DFT results

LDA predicts that TiV2Mo (Fm-3m, #225) has a N(E) within ~0.2 eV of EF of 1.667 states/eV per atom, a ⟨vF⟩ of 3.828 10⁵ m/s, a polycrystalline shear modulus in the Voigt-Reuss-Hill approximation of 37.52 GPa, an isotropic Young's modulus in the Voigt–Reuss–Hill (VRH) scheme of 106.0 GPa, an elastic constant C11 of 303.3 GPa and an elastic constant C12 of 154.4 GPa. rVV10 predicts that ZrNbV4 (F-43m, #216) (under uniaxial strain of -1% in the [111] direction) has a N(E) within ~0.2 eV of EF of 1.800 states/eV per atom. r²SCAN gives YGdAl4 (F-43m, #216) a N(E) within ~0.2 eV of EF of 0.431 states/eV per atom, a DOS spin polarization near EF of -29.83 % and a highest spin moment of any atom of 7.451 μ_B. TASK gives La3CuGe3 (Imm2) (-1% biaxial strain in the (001) plane) a N(E) within ~0.2 eV of EF of 0.692 states/eV per atom. PBEsol predicts that IrCoNi2Si2 (P4mm, #99) (keeping the IrPdNi2Si2 lattice) has a N(E) within ~0.2 eV of EF of 1.012 states/eV per atom, a DOS spin polarization near EF of -56.39 % and a highest spin moment of any atom of 0.834 μ_B. HSE06 predicts that Ti3HfCu2 (P4/mmm) has a N(E) within ~0.2 eV of EF of 0.532 states/eV per atom, a DOS spin polarization near EF of 2.20 % and a highest spin moment of any atom of 1.106 μ_B. PBEsol predicts that W2N (P63/mmc, #194) ((10-10) biaxial strain, ε∥ = +4.5%, ε⊥ = 0) has a N(E) within ~0.2 eV of EF of 0.620 states/eV per atom, a strain energy of 116.6 meV atom⁻¹ and an average in-plane stress (tensile positive) of 31.08 GPa. LDA gives NiCu2Sn2 (P-6m2) a N(E) within ~0.2 eV of EF of 0.279 states/eV per atom. PBEsol predicts that BaPdCuGa (R3m) has a N(E) within ~0.2 eV of EF of 0.617 states/eV per atom and a ⟨vF⟩ of 4.975 10⁵ m/s. WC predicts that L12 TiCo3 (under biaxial strain of -1.2% in the (110) plane) has a N(E) within ~0.2 eV of EF of 1.277 states/eV per atom, a ⟨vF⟩ of 2.316 10⁵ m/s, a DOS spin polarization near EF of -51.21 % and a highest spin moment of any atom of 1.031 μ_B. HSE06 gives CaAl3Au4 (P4/mmm, #123) a N(E) within ~0.2 eV of EF of 0.277 states/eV per atom. r²SCAN gives η-AuSn4 (Ccce, #68) (under uniaxial strain of +1.6% in the [100] direction) a N(E) within ~0.2 eV of EF of 0.415 states/eV per atom and a σ_uniaxial (tensile > 0) of 0.776 GPa. optB88-vdW predicts that Sr2IrCu (R3m) has a N(E) within ~0.2 eV of EF of 0.536 states/eV per atom and a ⟨vF⟩ of 2.480 10⁵ m/s. r2SCAN+SOC gives LaNiO3 (Imma, #74) a N(E) within ~0.2 eV of EF of 0.289 states/eV per atom. Experimentally, CePdSb (phase not stated) has an ordered moment of 0.9 μB (for Ce, low temperature). HISS predicts that CePdSb (P63/mmc, #194) has a N(E) within ~0.2 eV of EF of 0.237 states/eV per atom, a DOS spin polarization near EF of 54.13 % and a highest spin moment of any atom of 1.013 μ_B. r²SCAN predicts that La3Ge (I4/mmm) has a N(E) within ~0.2 eV of EF of 1.170 states/eV per atom, a ⟨vF⟩ of 4.107 10⁵ m/s, an intraband plasma frequency ωp (isotropic average) of 4.781 eV, a free-carrier plasma energy in the ab plane of 4.961 eV, a bulk resistivity × MFP, directional mean of 10.73 10⁻¹⁶ Ω m² and a ρλ figure of merit for basal-plane transport of 9.879 10⁻¹⁶ Ω m². LDA gives Sn3SiGe4 (Pmm2, #25) (at a pressure of 3 GPa) a N(E) within ~0.2 eV of EF of 0.075 states/eV per atom. optB88-vdW gives TiAu5 (P-62m, #189) (keeping the ScAu5 lattice) (remark: doubtful: the average over energy may be far from the value at the Fermi level itself, and can even change the other way) a N(E) within ~0.2 eV of EF of 0.777 states/eV per atom. BLYP predicts that Ca2MgAl3 (R-3m, #166) has a N(E) within ~0.2 eV of EF of 0.557 states/eV per atom. TASK gives Cd2STe (Cm, #8) a N(E) within ~0.2 eV of EF of 0.086 states/eV per atom. r²SCAN gives TiCuAl4 (Amm2, #38) a N(E) within ~0.2 eV of EF of 0.313 states/eV per atom, an intraband plasma frequency ωp (isotropic average) of 4.050 eV and a bulk resistivity × MFP, directional mean of 18.76 10⁻¹⁶ Ω m². HSE06 predicts that Ta2W3Ti2 (R-3m) (on the lattice of Ta2W3Mo2) has a N(E) within ~0.2 eV of EF of 0.900 states/eV per atom. Experimentally, FeAl (Pm-3m) at ambient pressure has an ordered moment of 0 μB (for Fe). r²SCAN predicts that FeAl (Imma, #74) (at a pressure of 4 GPa) (remark: doubtful: the cells may differ in a second way, such as a distortion that only some of them made, so their differences needn't come from the stated change) has a N(E) within ~0.2 eV of EF of 0.669 states/eV per atom, a ⟨vF⟩ of 3.554 10⁵ m/s, a DOS spin polarization near EF of -55.45 % and a highest spin moment of any atom of 2.335 μ_B. optB88-vdW gives Mg2La3Ga (Cmmm, #65) a N(E) within ~0.2 eV of EF of 1.034 states/eV per atom.